[DFT-PBE] Ge(311) slab, 5.2 Å film, hydrogen-capped: theoretical band gap = 1.80 eV
[DFT-PBE] Re2AlB2(110) slab in Cmmm, 5.8 Å film: theoretical band gap = 0.00 eV
[AM05] MgAl4(001) slab in C2/m, 18.7 Å film: theoretical band gap = 0.00 eV
[r²SCAN+D3(BJ)] Cs2Pb2BrCl5 in I4/mmm: theoretical band gap = 2.30 eV
[PBE+SOC] RbCdF3 in Pm-3m: theoretical band gap = 3.09 eV
[DFT-PBE] Na2LiRh3O6 in C2/m: theoretical band gap = 1.21 eV
[HSE06@PBE] GaAl2P2As(010) slab in Imm2, 5.9 Å film: theoretical band gap = 0.96 eV
[HSE06@PBE] CsAlBr4(001) slab in Pnma, 10.3 Å film: theoretical band gap = 5.51 eV
[HSE06@PBE] KNaIn2Te4 in I422: theoretical band gap = 1.56 eV
[DFT (LDA)] InGaP2(100) slab in Pmn2_1, 8.1 Å film: theoretical band gap = 1.63 eV; vs measured: InGaP2 (phase not stated): band gap = 1.83 eV (p-type layer in tandem cell)
[HSE06@PBE] Li2O in Fm-3m: theoretical band gap = 6.70 eV; vs measured: optical gap = 6.6 eV (optical absorption)
[DFT-PBE] W3Mo(010) slab in Immm, 4.5 Å film: theoretical band gap = 0.00 eV